At the r2SCAN level, SrNi2As2O8 (R-3) shows a largest local spin magnetic moment μ_spin of 1.690 μB.
At the HSE06@PBE level, monoclinic Na2ZnSiO4 (Pc) shows a calculated minimum direct energy gap of 5.326 eV.
At the MACE-MPA-0 (machine-learned potential) level, hexagonal molybdenum nitride (MoN) (P6_3/mmc) ([0001] axis strained uniaxially by -0.8%) shows a cell volume per atom of 9.9 Å3/atom. Measurements on unstrained MoN (P63mc) find a volume of 10.01 Å³/atom (diffraction).
According to LDA, PbGe5C2 (P3m1) (at 1 GPa) has a DOS near EF (about ±0.4 eV) of 0.198 states/eV per atom.